Calculated properties

Al3AuGe2In3 [P-62m]
functional: MS-PBEl
volume: 19.9 Å³/atom

stannite CdCu2GeTe4
functional: DFT (PBEsol)
volume: 27.9 Å³/atom

FRb3S [Pm-3m]
functional: HSE06 hybrid DFT
volume: 30.4 Å³/atom

MgCd3S2Se2 [R3m]
functional: r2SCAN meta-GGA
volume: 21.0 Å³/atom

Ca2Cr3Ni3P6Sr [F222], at 3 gigapascals
functional: DFT (PBEsol)
volume: 14.9 Å³/atom

Br2Cl4SeTl2 [I4/mmm], biaxial ε_∥ = +3%, (001) plane
functional: PET-OMat-S (machine-learned potential)
volume: 31.4 Å³/atom

Hf2Mo3 [R-3m]
functional: r2SCAN meta-GGA
volume: 17.6 Å³/atom

Fe3CoMnNi [P4mm], +1.6% biaxial strain in the (001) plane
functional: PET-OMat-S (machine-learned potential)
volume: 11.4 Å³/atom

Cu2HgGeSeTe3 [Cm]
functional: DFT (PBEsol)
volume: 26.7 Å³/atom

CuPd3Pt2 [P4/mmm]
functional: EAM (force field)
volume: 14.3 Å³/atom

CuO6TaV [P-1], P-1 ordering, 67% unlike pairs
functional: PET-OMat-S (machine-learned potential)
remark: not the ground state
volume: 12.1 Å³/atom

CrS4V2 [P-1]
functional: SevenNet-0 (machine-learned potential)
volume: 15.4 Å³/atom

tetragonal perovskite O3SrZr, at 12 gigapascals
functional: PET-MAD-S 1.6 (machine-learned potential)
volume: 13.0 Å³/atom
observed: O3SrZr (Pnma) at ambient pressure: volume = 13.79 Å³/atom (diffraction)

Al8Cu3NiRu4 [Amm2]
functional: r2SCAN meta-GGA
volume: 13.0 Å³/atom

Cu4Mg3Sn [I4/mmm]
functional: r2SCAN meta-GGA
volume: 15.5 Å³/atom

Mo2NiSi2 [C2/m], uniaxial [001] strain of +2%
functional: DFT (PBEsol)
volume: 13.2 Å³/atom

BCdH5 [C2/c]
functional: SevenNet-l3i5 (machine-learned potential)
volume: 10.8 Å³/atom

Cd5MgS6 [C222]
functional: PET-MAD-S 1.6 (machine-learned potential)
volume: 24.9 Å³/atom

O7Y2Zr2 pyrochlore, uniaxial [001] strain of +3.6%
functional: r2SCAN meta-GGA
volume: 13.4 Å³/atom

BiTiZr [P4/nmm]
functional: r2SCAN meta-GGA
volume: 22.6 Å³/atom

CuGaHgIr [I-4m2]
functional: PET-MAD-S 1.6 (machine-learned potential)
remark: doubtful: it relaxed to a cell whose proportions differ from the given one's by over 8%
volume: 15.2 Å³/atom

BiHf [P2_13]
functional: DFT (PBEsol)
volume: 23.3 Å³/atom

Al5N2P2As [I-4m2]
functional: PET-OMat-S (machine-learned potential)
volume: 16.5 Å³/atom

Hg3P2 [P42/nmc]
functional: MACE-MPA-0 (machine-learned potential)
volume: 25.6 Å³/atom

Ag2Cl6Ir [R-3]
functional: DFT-LDA
volume: 20.4 Å³/atom

Ga2Te5 [I4/m]
functional: PET-OMat-S (machine-learned potential)
volume: 33.9 Å³/atom

Al2MgO4 spinel
functional: r2SCAN meta-GGA
volume: 9.4 Å³/atom
observed: volume = 9.42 Å³/atom (diffraction)

AtI7Sn4 [Cm]
functional: rVV10
volume: 41.7 Å³/atom

Br5Rb2STa [I4mm]
functional: HSE06 hybrid DFT
volume: 34.0 Å³/atom

Tl2PbZn2S4 [C2/m]
functional: DFT (PBEsol)
volume: 24.0 Å³/atom

Hf2N [I4_1/amd]
functional: SevenNet-l3i5 (machine-learned potential)
volume: 15.4 Å³/atom

Mo5Ti3 [Im-3m]
functional: DFT (PBEsol)
volume: 15.2 Å³/atom